Q: What does DFT (PBEsol) give for L10 titanium aluminide (at p = 1.5 GPa)?
A: The DOS within ~0.2 eV of E_F is 0.900 states/eV per atom and the mean Fermi velocity ⟨v_F⟩ is 3.702 10⁵ m/s.

Q: What does PW91 give for SiTa (I-4m2)?
A: The DOS within ~0.2 eV of E_F is 0.538 states/eV per atom.

Q: What does MS2 give for titanium palladium silicide (TiPdSi2) (Pmn21) (+3% strain applied along the [100] axis)?
A: The DOS within ~0.2 eV of E_F is 0.423 states/eV per atom.

Task: estimate the DFT (PBEsol) result for manganese nickel gold antimonide (Mn2NiAuSb2) (R3m).
Answer: DOS within ~0.2 eV of E_F 0.286 states/eV per atom, spin polarisation near the Fermi level 24.39 % and largest atomic spin magnetic moment 3.861 μB

Q: What does r²SCAN+rVV10 give for GeSi4C4Sn (P3m1) (at p = 2 GPa) (remark: doubtful)?
A: The DOS within ~0.2 eV of E_F is 0.163 states/eV per atom.

Task: estimate the rev-vdW-DF2 result for PtTe2 (P-3m1).
Answer: DOS within ~0.2 eV of E_F 0.422 states/eV per atom

Experiment gives Co4N (Pm-3m) an ordered moment of 1.48 μB (film, for Co, 300 K, XMCD).
Task: estimate the DFT (PBE) result for antiperovskite tetracobalt nitride ([001], [110] shear strain component = +1.12%).
Answer: DOS within ~0.2 eV of E_F 1.327 states/eV per atom, spin polarisation near the Fermi level -81.02 %, largest atomic spin magnetic moment 1.946 μB, strain energy 0.296 meV/atom and shear stress component 0.877 GPa

Task: estimate the revPBE result for CrMn2Sn intermetallic (Fm-3m) (in the unit cell of WMn2Sn) (remark: doubtful: the cells may be in different spin or electronic states, so their differences needn't come from the stated change).
Answer: DOS within ~0.2 eV of E_F 1.798 states/eV per atom, mean Fermi velocity ⟨v_F⟩ 1.720 10⁵ m/s, spin polarisation near the Fermi level -35.50 % and largest atomic spin magnetic moment 2.690 μB

Task: estimate the DFT (PBE) result for Ta4CN3 (R-3m) (at p = 7.5 GPa).
Answer: DOS within ~0.2 eV of E_F 0.352 states/eV per atom

Q: What does BLYP give for CaOsS3 (I4/mcm)?
A: The DOS within ~0.2 eV of E_F is 0.739 states/eV per atom.

Measurements on AgMg (Pm-3m) find a C11 of 84 GPa (B2, single crystal, 298 K) and a C12 of 56.35 GPa (single crystal, 300 K, ultrasonic pulse-echo).
Task: estimate the DFT (PBEsol) result for CsCl-type AgMg.
Answer: DOS within ~0.2 eV of E_F 0.279 states/eV per atom, mean Fermi velocity ⟨v_F⟩ 12.72 10⁵ m/s, Voigt–Reuss–Hill shear modulus 31.95 GPa, VRH Young's modulus 83.65 GPa, c11 91.09 GPa and c12 64.00 GPa

Task: estimate the r2SCAN meta-GGA result for B2 ruthenium aluminide (-2.4% strain applied along the [110] axis).
Answer: DOS within ~0.2 eV of E_F 0.732 states/eV per atom, mean Fermi velocity ⟨v_F⟩ 5.909 10⁵ m/s, strain energy 7.875 meV/atom and uniaxial normal stress (compression negative) -7.971 GPa

Task: estimate the r2SCAN meta-GGA result for CoAgSn2 intermetallic (Pmn21).
Answer: DOS within ~0.2 eV of E_F 0.530 states/eV per atom

Q: What does DFT (PBE) give for LiCa2GaO4 (P4/mmm)?
A: The DOS within ~0.2 eV of E_F is 0.188 states/eV per atom.

Task: estimate the r²SCAN+D4 result for GaBAsSb (Pmm2) (remark: doubtful).
Answer: DOS within ~0.2 eV of E_F 0.035 states/eV per atom

Q: What does DFT (PBEsol) give for Pt3Rh intermetallic (Cmmm)?
A: The DOS within ~0.2 eV of E_F is 1.815 states/eV per atom.

Q: What does DFT (PBEsol) give for TiMoCo4 intermetallic (F-43m)?
A: The DOS within ~0.2 eV of E_F is 1.743 states/eV per atom.

Q: What does DFT-LDA give for D022 tantalum trialuminide?
A: The DOS within ~0.2 eV of E_F is 0.149 states/eV per atom.

Task: estimate the SCAN result for AgCuCoSn intermetallic (F-43m) (at p = 10 GPa).
Answer: DOS within ~0.2 eV of E_F 0.248 states/eV per atom and mean Fermi velocity ⟨v_F⟩ 9.010 10⁵ m/s

Task: estimate the DFT-LDA result for SnPtSe4 (P-3m1) (remark: doubtful: the average over energy may be far from the value at the Fermi level itself, and can even change the other way).
Answer: DOS within ~0.2 eV of E_F 0.195 states/eV per atom

Q: What does rVV10 give for tungsten phosphide (WP) (P-6m2) (-1% strain applied along the [11-20] axis)?
A: The DOS within ~0.2 eV of E_F is 0.409 states/eV per atom, the mean Fermi velocity ⟨v_F⟩ is 6.425 10⁵ m/s, the strain energy is 1.295 meV/atom and the uniaxial normal stress (compression negative) is -2.780 GPa.

Task: estimate the r2SCAN meta-GGA result for ruthenium cobalt silicide (RuCo2Si6) (P-3m1).
Answer: DOS within ~0.2 eV of E_F 0.319 states/eV per atom

Q: What does DFT (PBE) give for Sn2GeSi (R3m)?
A: The DOS within ~0.2 eV of E_F is 0.189 states/eV per atom and the mean Fermi velocity ⟨v_F⟩ is 4.727 10⁵ m/s.

Q: What does DFT (PBEsol) give for titanium molybdenum nitride (TiMoN) (I41md) (+1.2% strain applied along the [100] axis)?
A: The DOS within ~0.2 eV of E_F is 0.797 states/eV per atom, the strain energy is 1.809 meV/atom and the uniaxial normal stress (compression negative) is 4.272 GPa.

Q: What does DFT (PBEsol) give for SnBaO2S (P4/mmm) (at p = 3 GPa) (remark: doubtful)?
A: The DOS within ~0.2 eV of E_F is 0.079 states/eV per atom.

Task: estimate the DFT (PBE) result for β-tungsten diphosphide (uniaxial ε_[010] = +2%, ε_⊥ = 0).
Answer: DOS within ~0.2 eV of E_F 0.191 states/eV per atom, strain energy 7.470 meV/atom and uniaxial normal stress (compression negative) 7.898 GPa

Q: What does DFT (PBEsol) give for MnFeCoNi intermetallic (Pmmm) (in the unit cell of MnFePtNi)?
A: The DOS within ~0.2 eV of E_F is 1.213 states/eV per atom, the spin polarisation near the Fermi level is -63.63 % and the largest atomic spin magnetic moment is 3.345 μB.

Q: What does DFT (PBE) give for strontium ruthenium zirconium oxide (Sr2RuZrO6) (I4/m)?
A: The DOS within ~0.2 eV of E_F is 0.272 states/eV per atom, the spin polarisation near the Fermi level is -98.78 % and the largest atomic spin magnetic moment is 1.409 μB.

Q: What does DFT (PBEsol) give for Fe3Pt2Ni3 intermetallic (P4mm)?
A: The DOS within ~0.2 eV of E_F is 0.828 states/eV per atom, the spin polarisation near the Fermi level is -48.21 % and the largest atomic spin magnetic moment is 2.899 μB.

Q: What does r2SCAN meta-GGA give for zirconium molybdenum nitride (ZrMoN2) (P-3m1) (+1% strain applied along the [1-100] axis)?
A: The DOS within ~0.2 eV of E_F is 0.319 states/eV per atom and the mean Fermi velocity ⟨v_F⟩ is 3.556 10⁵ m/s.

Q: What does DFT (PBEsol) give for zirconium platinum silicide (ZrPt3Si4) (Pm) (+3% equibiaxial strain in (001), other strain components zero)?
A: The DOS within ~0.2 eV of E_F is 0.510 states/eV per atom, the strain energy is 25.70 meV/atom and the direction-averaged in-plane stress σ_ip (positive for tension) is 7.778 GPa.

Task: estimate the DFT (PBE) result for magnesium cadmium iron oxide (Mg2CdFeO4) (P4/mmm) (at p = 5 GPa).
Answer: DOS within ~0.2 eV of E_F 0.379 states/eV per atom, spin polarisation near the Fermi level -70.53 % and largest atomic spin magnetic moment 2.559 μB